When calcite-type scandium orthoborate (R-3c, no. 167) is calculated with DFT-HSE06, the calculated band gap Eg is 6.3 eV.

When LiCaYF6 (C2/c) is calculated with DFT-HSE06, the calculated band gap Eg is 9.7 eV.

We ran DFT-PBE on SiBCP (R3m, no. 160) and found that its calculated band gap Eg is 0.9 eV.

When Li2BaSn (Pmmn) is calculated with DFT-r2SCAN, the calculated band gap Eg is 0.0 eV.

When Tl₂OsO₂Cl₄ (I4/mmm, no. 139) is calculated with r2SCAN+rVV10, the calculated band gap Eg is 1.5 eV.

We ran r2SCAN+rVV10 on CsNa₄Br₅ (I4mm, no. 107) and found that its calculated band gap Eg is 3.1 eV.

We ran HSEsol on HgThSe₂ (Amm2, no. 38) and found that its calculated band gap Eg is 0.0 eV.

When Li₂PdSi₂ (R-3m, no. 166) is calculated with DFT-HSE06, the calculated band gap Eg is 0.0 eV.

When La₈Y₄Pd₂In₃ (I4/mmm, no. 139) is calculated with DFT-r2SCAN, the calculated band gap Eg is 0.0 eV.

When chromium(III) nitride (CrN) (P6₃/mmc, no. 194) (nonmagnetic calculation) is calculated with DFT-PBE, the calculated band gap Eg is 0.0 eV.

When ZrMn₆Sn₆ (P6/mmm, no. 191) is calculated with DFT-r2SCAN, the calculated band gap Eg is 0.0 eV.

We ran GW (G0W0 from r2SCAN) on TlICl4 (C2/c) (start: r²SCAN) and found that its calculated band gap Eg is 3.1 eV.

When cristobalite-type BPO4 (I-4) is calculated with DFT-HSE06, the calculated band gap Eg is 9.5 eV.

We ran r2SCAN+rVV10 on Ba₂GeTe₄ (I-42m, no. 121) and found that its calculated band gap Eg is 0.6 eV.

We ran r2SCAN0 on CsAl2F7 (P2/m) and found that its calculated band gap Eg is 10.5 eV.

We ran DFT-HSE06 on BaTa₂V₂O₁₁ (R-3m, no. 166) and found that its calculated band gap Eg is 4.1 eV. Measurements on BaTa2V2O11 (R-3m) find a band gap of 2.36 eV (powder, UV-vis diffuse reflectance).

When Cs2InSbCl6 (R-3) is calculated with DFT-HSE06, the calculated band gap Eg is 1.4 eV.

We ran DFT-HSE06 on MgPdH₆ (Fm-3m, no. 225) and found that its calculated band gap Eg is 2.3 eV.

We ran HSE06+D3 on C4N4S4 (C2/m) and found that its calculated band gap Eg is 2.8 eV.

When LaAuO2F2 (C2/c) is calculated with DFT-HSE06, the calculated band gap Eg is 2.4 eV.

We ran DFT-HSE06 on IrTe₆Br₃ (R-3c, no. 167) and found that its calculated band gap Eg is 1.9 eV.

When TlSc₂F₇ (Cmmm, no. 65) is calculated with DFT-HSE06, the calculated band gap Eg is 6.2 eV.

We ran DFT-r2SCAN on LiRuB (P4/nmm, no. 129) (nonmagnetic calculation) and found that its calculated band gap Eg is 0.0 eV.

We ran DFT-r2SCAN on PrMg₃ (Fm-3m, no. 225) (remark: 4f levels left out) and found that its calculated band gap Eg is 0.0 eV.

When OsSi₃P₃H (Cmc2₁, no. 36) (start: r²SCAN) is calculated with GW (G0W0 from r2SCAN), the calculated band gap Eg is 2.2 eV.

We ran DFT-HSE06 on K₂MgGeS₄ (I-42m, no. 121) and found that its calculated band gap Eg is 4.0 eV.

We ran DFT-HSE06 on thortveitite-type cadmium pyrovanadate and found that its calculated band gap Eg is 4.0 eV.

We ran DFT-HSE06 on Na₆ZnO₄ (P6₃mc, no. 186) and found that its calculated band gap Eg is 3.2 eV.

When GaZrTe (P-3m1) is calculated with r2SCAN+rVV10, the calculated band gap Eg is 0.0 eV.

When Tl₂InBr₃ (Amm2, no. 38) is calculated with DFT-HSE06, the calculated band gap Eg is 2.1 eV.

When ErRhGe (Pnma, no. 62) is calculated with DFT-r2SCAN (remark: 4f levels left out), the calculated band gap Eg is 0.0 eV.

We ran DFT-HSE06 on monoclinic GeP (C2/m) and found that its calculated band gap Eg is 1.5 eV. Experiment gives it a band gap of 0.9 eV.